compound & space group & case & functional & result & measured \\
\hline
triclinic K$_{2}$SrNb$_{5}$SbCl$_{18}$ & P1 & - & hybrid DFT (HSE06) & calculated smallest direct gap 1.62 eV; bandgap calculated with spin–orbit coupling (SOC) 1.58 eV; crystal density 3.01 g cm⁻³; decomposition energy (negative if stable) 75 meV atom⁻¹ & - \\
M'-YTaO$_{4}$ & - & - & DD-RSH-CAM with spin-orbit coupling & calculated band gap E$_{g}$ 6.88 eV & optical gap = 5.1 eV (at an unstated temperature, from absorption and luminescence, on a powder) \\
hexagonal HgHf$_{4}$N$_{3}$ & P6$_{3}$/mmc & - & DFT (r2SCAN) & magnetic moment per atom 0.00 μ_B/atom & - \\
Ti2GaC MAX phase & P63/mmc & - & DFT (r2SCAN) & elongation of the equilibrium crystal habit 1.17; degree of flatness of the equilibrium particle shape 1; fraction of the Wulff shape covered by the predominant {hkl} family 42 %; mean specific surface energy of the Wulff polyhedron 2.17 J/m²; formation energy of a 5 nm nanoparticle -0.614 eV per atom; particle sphericity from the Wulff construction 0.93 & - \\
Ca2GeS4 & Pnma & - & hybrid DFT (HSE06) & magnetic moment per atom 0.00 μ_B/atom & - \\
triclinic GaAl$_{3}$O$_{6}$ & P$\bar{1}$ & (100) surface & G₀W₀@r²SCAN, with the vacuum from r²SCAN & G₀W₀ ionisation potential (IP) 10.15 eV; electron affinity χ at the G_0W_0 level 3.10 eV & - \\
triclinic Sr$_{5}$La$_{5}$CuNi$_{4}$O$_{20}$ & P1 & oxygen self-interstitial (O$_\text{i}$) & DFT (r2SCAN) & O–host binding energy for a single guest atom -0.72 eV; relaxation volume of one O interstitial 10.1 Å3; change in total magnetic moment of the cell on adding one O atom 0.00 Bohr magnetons; magnitude of the volume change on inserting one O atom 10.1 Å3 & - \\
tetragonal LiY$_{3}$Ga$_{2}$ & P4/mmm & - & DFT (r2SCAN) & volume per atom 23.7 Å^3/atom & - \\
Sr7W4O19 & C2/m & - & r²SCAN+rVV10 & volume per atom 13.1 Å^3/atom & - \\
orthorhombic NaNb$_{3}$O$_{8}$ & Ibam & neutral missing niobium atom (VNb), under niobium-rich conditions & DFT (r2SCAN) & formation energy 13.12 eV & - \\
monoclinic Mg$_{6}$Se$_{5}$S & C2/m & - & a hybrid's calculation of manganese's light (HSE06 ΔSCF on r²SCAN+U's structure, scaled to measurement) & emission energy E$_{em}$ of Mn²⁺ 1.899 eV & - \\
Zr13Zn2 & P-1 & (01-1) surface & DFT (r2SCAN) & γ$_{surf}$ 1.76 J/m² & - \\